Formula  Space group  Case  Functional  Remark  Result  measured
Cd3MgSe3Te  P3m1  -  r2SCAN-L  -  computed E_gap 1.05 eV  -
TaMoAs2  Imm2  +2% biaxial strain in the (100) plane, other dimensions held  HSE06 hybrid DFT  -  DOS within ~0.2 eV of E_F 0.281 states/eV per atom; average v_F 5.544 10⁵ m/s  -
tetragonal F2FeO2Sr2  I4/mmm  [110] axis strained by -3.6%, remaining dimensions unchanged  PET-OMat-S (machine-learned potential)  -  energy relative to the unstrained structure 11.91 meV atom⁻¹; uniaxial stress (tension positive) -7.054 GPa  -
orthorhombic C2RhY  Amm2  under uniaxial strain of +2% in the [010] direction  DFT (PBEsol)  -  cell volume per atom 13.0 Å^3/atom  -
Ir2BiSbP2  P21  -  DFT (PBEsol)  -  K_0 156 GPa  -
hexagonal HSY  P-6m2  -0.8% biaxial strain parallel to (11-20)  r2SCAN meta-GGA  -  perpendicular strain ε_⊥ along the (11-20) normal 0.361 %  -
rhombohedral MgPb3S4  R-3m  -  BEEF-vdW  -  CBM effective mass 0.30 m₀  -
TiAg2  P4/nmm  -  HISS  -  arithmetic mean of the Voigt and Reuss shear moduli 43.16 GPa; VRH Young's modulus 113.3 GPa; elastic modulus C11 208.1 GPa; elastic modulus C12 30.24 GPa; elastic modulus C13 75.94 GPa; elastic modulus C33 130.9 GPa  -
tetragonal BaBi2Na2Sr  P-4m2  -  N12  -  K_0 20 GPa  -
cubic cobalt mononitride  F-43m  under uniaxial strain of -3% in the [110] direction  PET-OMAD-S (machine-learned potential)  without LO-TO splitting  maximum zone-center phonon frequency (no LO-TO splitting) 635 cm-1  -
tetragonal CSi7  P-4m2  -2.4% biaxial strain parallel to (110)  r2SCAN meta-GGA  -  length of lattice vector a 3.638 Å; c-axis length 10.18 Å; D_calc 2.575 g/cm3; mean NN distance 2.194 Å; shortest center-to-vertex distance in the Si coordination polyhedron 2.053 Å; maximum first-shell Si–neighbour separation r_max 2.285 Å  -
cubic KSbZn  F-43m  -  DFT (PBEsol)  -  cell volume per atom 26.7 Å^3/atom  KSbZn (P63/mmc): volume = 31.24 Å³/atom (diffraction)